TaAlSe4 in I41md, no. 109 was studied in LDA, where its DOS within ~0.4 eV of EF equals 0.285 states/eV per atom.
SeO2 in Pmc21 (+1% biaxial strain in the (001) plane) was studied in PET-OMAD-S+D3(BJ) (machine-learned potential), where its volume per atom equals 13.6 Å³/atom. Measurements on unstrained SeO2 (P42/mbc) find a volume of 14.58 Å³/atom (139 K, diffraction).
Within GGA-PBE, OsSb2 in Pnnm (remark: without LO-TO splitting) is found to have a highest Γ-point phonon frequency of 225 cm^-1.
TlZnGd in P63/mmc, no. 194 (-0.8% biaxial strain in the (0001) plane) was studied in GGA-PBEsol, where its largest local spin magnetic moment μ_spin equals 6.874 μB and its mean in-plane stress σ∥ (positive = tensile) equals -1.116 GPa.
Within r²SCAN, PtFe4 in R-3m, no. 166 is found to have a net magnetization of 2.42 Bohr magnetons per atom.
Al2Ga2AsSb3 in R3m, no. 160 (-2.25% uniaxial strain along [0001]) was studied in GGA-PBEsol, where its hole eff. mass (directional harmonic avg.) equals 0.108 m0, its total energy per atom referenced to zero strain equals 4.347 meV atom⁻¹ and its uniaxial stress σ (positive in tension) equals -2.258 GPa.
strontium nickel tungstate in P4/mcc, no. 124 was studied in GGA-PBEsol (remark: not the ground state), where its volumetric mass density equals 7.122 g/cm3, its mean nearest-neighbour distance equals 2.065 Å, its lattice parameter along the a axis equals 5.468 Å and its unit-cell edge length c equals 8.013 Å. Experimentally, Sr2NiWO6 (tetragonal double perovskite, I4/m) has a density of 6.97 g/cm³ (powder, nanostructure, 292 K, X-ray density, nanocrystalline, 49 nm crystallites, XRD Rietveld refinement).
Pb6SeTe5 in C2/m, no. 12 (+2.4% biaxial strain in the (100) plane) was studied in HSE06@PBE, where its calculated minimum direct band gap equals 1.094 eV.
aluminium fluoride in Pm-3m, no. 221 (+2% biaxial strain in the (001) plane) was studied in LDA, where its total energy per atom referenced to zero strain equals 9.869 meV atom⁻¹ and its mean in-plane stress σ∥ (positive = tensile) equals 6.714 GPa.
Within PET-MAD-S 1.6+D3(BJ) (machine-learned potential), Br2Cl3F3 in Cm (-1.2% uniaxial strain along [010]) is found to have a volume per atom of 20.7 Å³/atom.
Zn2CdO3 in P3m1, no. 156 was studied in LDA, where its G_Hill equals 29.31 GPa, its VRH-averaged elastic modulus E equals 82.19 GPa, its elastic constant C11 equals 182.9 GPa, its elastic constant C12 equals 109.1 GPa, its elastic constant C13 equals 110.4 GPa and its elastic constant C33 equals 249.1 GPa.
GeHf5N8 in Pm was studied in GGA-PBE (remark: doubtful), where its hole eff. mass (directional harmonic avg.) equals 1.677 m0.
NaGe5 in P-421m, no. 113 was studied in LDA, where its volume per atom equals 20.1 Å³/atom.
Hf3Si3N8 in R-3m was studied in GGA-PBE, where its volumetric mass density equals 7.884 g/cm3, its mean nearest-neighbour distance equals 1.903 Å, its lattice parameter along the a axis equals 6.029 Å, its unit-cell edge length c equals 14.69 Å and its ⟨dNN⟩ (Hf site, 6-fold coordination) equals 2.161 Å.
MgCuO2 in I41/amd was studied in r²SCAN, where its DOS within ~0.2 eV of EF equals 0.333 states/eV per atom and its relative total energy (P21/m phase taken as zero) equals -27.43 meV atom⁻¹.
An ultrathin sheet of TiGePTe2 (-2% biaxial strain in its plane) was studied in GGA-PBEsol (remark: doubtful), where its WF equals 4.79 eV.
Within SevenNet-l3i5 (machine-learned potential), titanium difluoride in Fm-3m, no. 225 is found to have a bulk modulus B0 of 129 GPa.
SiCO4 in Cmmm (at 20 GPa) was studied in GW (G0W0 from PBE), where its calculated minimum direct band gap equals 3.752 eV.
Within GGA-PBEsol, AlSc3N4 in Pm, no. 6 (on the lattice of In3AlN4) is found to have a θD^el of 578.4 K.
Mg2ZnO3 in P-3m1 (-0.5% uniaxial strain along [0001]) was studied in GGA-PBE, where its calculated band gap equals 2.92 eV.
ZnCdS2 in R3m, no. 160 was studied in GGA-PBE, where its lattice parameter along the a axis equals 4.013 Å, its unit-cell edge length c equals 19.87 Å, its volumetric mass density equals 4.348 g/cm3 and its mean nearest-neighbour distance equals 2.411 Å.
In4Au in C2/m, no. 12 (-1% biaxial strain in the (100) plane) was studied in MS2, where its DOS within ~0.2 eV of EF equals 0.391 states/eV per atom.
Ni2BaPAs in P4mm, no. 99 was studied in MACE-MPA-0 (machine-learned potential), where its formation energy per atom equals -0.65 eV/atom.
RuCaO2Te in P4/mmm, no. 123 was studied in GGA-PBE, where its formation energy per atom equals -0.85 eV/atom.
Ni3Co3FeMn in P-4m2, no. 115 (-3% biaxial strain in the (001) plane) was studied in r²SCAN, where its largest local spin magnetic moment μ_spin equals 3.553 μB, its total energy per atom referenced to zero strain equals 20.05 meV atom⁻¹ and its mean in-plane stress σ∥ (positive = tensile) equals -10.22 GPa.
Sn2W2SeTe7 in Pm, no. 6 was studied in rev-vdW-DF2, where its volumetric mass density equals 7.563 g/cm3, its mean nearest-neighbour distance equals 2.715 Å, its lattice parameter along the a axis equals 7.537 Å, its b-axis lattice constant equals 3.660 Å, its unit-cell edge length c equals 12.93 Å and its β (conventional cell) equals 103.8 °.
Within MACE-MPA-0 (machine-learned potential), RuSnSr2O6 in I4/m, no. 87 (remark: without LO-TO splitting) is found to have a highest Γ-point phonon frequency of 681 cm^-1.
In2PSb in R3m, no. 160 (+0.75% uniaxial strain along [0001]) was studied in r²SCAN, where its lattice parameter along the a axis equals 4.394 Å, its unit-cell edge length c equals 21.87 Å, its volumetric mass density equals 5.210 g/cm3, its mean nearest-neighbour distance equals 2.638 Å, its shortest P–neighbor distance in the first coordination shell equals 2.566 Å and its largest P–ligand distance in the first coordination shell equals 2.651 Å.
CuAl in R-3m, no. 166 (+0.8% biaxial strain in the (10-10) plane) was studied in GGA-PBE, where its unit-cell edge length c equals 12.46 Å, its volumetric mass density equals 5.406 g/cm3, its mean nearest-neighbour distance equals 2.613 Å, its shortest Al–neighbor distance in the first coordination shell equals 2.613 Å, its largest Al–ligand distance in the first coordination shell equals 2.804 Å and its (10-10) out-of-plane strain equals -0.911 %. Experimentally, unstrained CuAl (body-centered orthorhombic) has a density of 5.13 g/cm³.
AgW3Ta in Cm, no. 8 (+2% uniaxial strain along [001]) was studied in r²SCAN, where its largest Ag–ligand distance in the first coordination shell equals 3.245 Å and its average lateral strain equals -0.552 %.
Within GGA-PBEsol, antiperovskite GaFe3C is found to have a DOS within ~0.2 eV of EF of 0.889 states/eV per atom, a spin polarisation in the vicinity of the Fermi level of -58.55 %, a G_Hill of 107.5 GPa, a VRH-averaged elastic modulus E of 282.3 GPa, an elastic constant C11 of 498.8 GPa and an elastic constant C12 of 127.4 GPa.
Ta3NaO8 in Pmmn, no. 59 (+1.2% uniaxial strain along [010]) was studied in GGA-PBEsol, where its volume per atom equals 14.4 Å³/atom. In the lab, unstrained Ta3NaO8 (Ibam) shows a volume of 11.05 Å³/atom (diffraction).